Computed values

compound, space group, theory, volume per atom [A^3/atom], measured
Cu2ZnSiSeS3, "Cm, #8", r2SCAN, 18.6, -
CaV4O10, "Pmm2, #25", r²SCAN+U, 13.0, -
beta-tellurium dioxide, -, r²SCAN+rVV10, 15.3, volume = 15.36 Å³/atom (diffraction)
CaPO3F·2H2O, "P-1, #2", r²SCAN+rVV10, 9.9, volume = 10.41 Å³/atom (diffraction)
KNaGdTaO5, "P4/nmm, #129", r2SCAN, 14.7, -
scandium oxyiodide, "C2/m, #12", r²SCAN+rVV10, 22.3, -
Cu2CdGeTe2Se2, "Fmm2, #42", r²SCAN+rVV10, 25.4, -
SnP2Se6, R3, r²SCAN+rVV10, 26.0, -
MgCd2S3, "Cmc21, #36", r2SCAN, 24.4, -
BaMgH4, "Cmcm, #63", r2SCAN, 13.5, -
samarium oxybromide, "P4/nmm, #129", r²SCAN+rVV10, 20.5, volume = 20.50 Å³/atom (diffraction)
Sr2WO5, C2/c, r2SCAN, 14.7, -
MgSiO3, Pbcn, r2SCAN, 10.8, volume = 10.75 Å³/atom (diffraction)
LiNbO3-type zinc metastannate, -, r2SCAN, 11.2, -
Mn2FeO5, Cmcm, r²SCAN+U, 11.0, -
GeAs4Se7, "P-3m1, #164", r²SCAN+rVV10, 22.9, -
alpha-lithium oxide, -, r2SCAN, 8.0, volume = 8.18 Å³/atom (diffraction)
AgNiCo3O8, C2/m, r²SCAN+U, 11.4, -
CsSn, "P-43n, #218", r2SCAN, 49.5, volume = 47.12 Å³/atom (diffraction)
Cr3Pt, Pm-3n, r2SCAN, 13.9, volume = 13.08 Å³/atom (diffraction)
Sr5Cu2O8, "I4/mmm, #139", r2SCAN, 14.1, -
Mg2SnSiN4, "I-42m, #121", r2SCAN, 12.1, -
Ag3NiF7, "C2/m, #12", r²SCAN+U, 13.4, -
CoSb2O3Br2, "P-1, #2", r²SCAN+U+rVV10, 20.3, -